Computed values

## V$_{2}$Sn$_{3}$Se$_{10}$ [P$\bar{3}$m1, trigonal], pressurized to 2 GPa
HLE17 results
magnetic moment per atom: 0.15 Bohr magnetons per atom

## Fe2Ni9As [P4/mmm], at 5 GPa
PBEsol results
magnetic moment per atom: 0.84 Bohr magnetons per atom

## EuCo$_{4}$P$_{3}$ [P4/mmm, tetragonal], with the lattice vectors of EuCu$_{4}$P$_{3}$
PBEsol results
magnetic moment per atom: 0.97 Bohr magnetons per atom

## Sr$_{2}$FeCuP$_{2}$ [P$\bar{6}$m2, hexagonal]
PBEsol results
remark: not the ground state
magnetic moment per atom: 0.35 Bohr magnetons per atom

## Co$_{4}$Fe$_{3}$Ni [P$\bar{4}$m2, tetragonal], pressurized to 3 GPa
r2SCAN results
magnetic moment per atom: 2.01 Bohr magnetons per atom

## Mn$_{3}$Co$_{2}$Ni$_{7}$ [Pmmm, orthorhombic], pressurized to 8 GPa
PBEsol results
magnetic moment per atom: 1.05 Bohr magnetons per atom

## ScAgCu$_{2}$F$_{8}$ [I$\bar{4}$, tetragonal], (001) in-plane biaxial strain of +2.4%
SCAN+rVV10 results
magnetic moment per atom: 0.17 Bohr magnetons per atom

## Sr3NbFe2Se9 [P-3m1]
OFR2 results
magnetic moment per atom: 0.47 Bohr magnetons per atom

## NpP [Fm-3m]
HSE06 results
magnetic moment per atom: 1.85 Bohr magnetons per atom

## TiVPtS$_{6}$ [Cm, monoclinic]
rev-vdW-DF2 results
magnetic moment per atom: 0.11 Bohr magnetons per atom

## MnIr$_{3}$Al$_{2}$ [P$\bar{3}$m1, trigonal], ↑↑↓↓ spin order
LDA results
magnetic moment per atom: 0.00 Bohr magnetons per atom

## Rb2AgCrI6 [P-3m1]
r2SCAN0 results
magnetic moment per atom: 0.30 Bohr magnetons per atom

## CrZrN$_{2}$ [C2/m, monoclinic], two-up, one-down spin sequence
BLYP results
magnetic moment per atom: 0.21 Bohr magnetons per atom

## Co2Cu5Al [R-3m], +1.5% uniaxial strain along [0001], other dimensions held
r2SCAN results
magnetic moment per atom: 0.46 Bohr magnetons per atom

## Gd$_{2}$HgPtAl$_{8}$Ge$_{4}$ [C2/m, monoclinic]
PBEsol results
magnetic moment per atom: 0.87 Bohr magnetons per atom

## MnFeGe [Pmmn, orthorhombic]
PBEsol+SOC results
magnetic moment per atom: 1.58 Bohr magnetons per atom

## Mn4CoIr7 [C2]
PBEsol results
remark: not the ground state; doubtful
magnetic moment per atom: 0.34 Bohr magnetons per atom

## ReTe$_{2}$Cl$_{12}$ [P$\bar{1}$, triclinic], [001] axis strained by +2.4%, remaining dimensions unchanged
HSE06 results
magnetic moment per atom: 0.20 Bohr magnetons per atom

## FeCo [Pnma, orthorhombic]
PBEsol results
magnetic moment per atom: 2.03 Bohr magnetons per atom
expt.: FeCo (Pm-3m): saturation moment per atom = 2.42 μB (ordered alloy)

## Fe2CoGe [F-43m]
LDA results
magnetic moment per atom: 1.19 Bohr magnetons per atom
expt.: saturation moment per atom = 1.35 μB (polycrystal, 5 K, SQUID magnetometry at 5 T)

## Sm2NiZnO6 [C2/m]
PBEsol+SOC results
magnetic moment per atom: 0.99 Bohr magnetons per atom

## ZrMn$_{2}$ [Fd$\bar{3}$m, cubic]
HSE06 results
magnetic moment per atom: 1.65 Bohr magnetons per atom

## Cr3Al2B2 [Cmmm]
r2SCAN results
remark: not the ground state
magnetic moment per atom: 0.54 Bohr magnetons per atom

## Pt$_{2}$Ni [P$\bar{3}$m1, trigonal]
WC results
magnetic moment per atom: 0.48 Bohr magnetons per atom

## LaMnPtGe$_{2}$ [I$\bar{4}$m2, tetragonal], (001) in-plane biaxial strain of -1%
PBEsol results
magnetic moment per atom: 0.00 Bohr magnetons per atom

## Sr$_{3}$ZrTiRuO$_{9}$ [Amm2, orthorhombic]
r2SCAN results
magnetic moment per atom: 0.13 Bohr magnetons per atom

## Eu$_{2}$Pd$_{2}$Ag [C2/c, monoclinic]
PBEsol results
magnetic moment per atom: 2.80 Bohr magnetons per atom

## Mn$_{6}$CAs$_{2}$ [P$\bar{3}$1m, trigonal], pressurized to 10 GPa
TASK results
magnetic moment per atom: 1.95 Bohr magnetons per atom

## Mn2PtAl3 [Pmmm], spins up-down-up-down
r2SCAN results
remark: doubtful: it relaxed to a cell whose proportions differ from the given one's by over 8%
magnetic moment per atom: 0.00 Bohr magnetons per atom

## hexagonal Gd$_{2}$O$_{3}$ [P$\bar{3}$m1, trigonal], sheared by +3.6% between the [11$\bar{2}$0] and [1$\bar{1}$00] axes
r2SCAN results
magnetic moment per atom: 2.80 Bohr magnetons per atom

## RhCo6 [C2/m], +1.5% biaxial strain in the (001) plane
r2SCAN results
magnetic moment per atom: 1.76 Bohr magnetons per atom

## TiMnIr [Imma], on the lattice of ZrMnIr
r2SCAN results
magnetic moment per atom: 0.11 Bohr magnetons per atom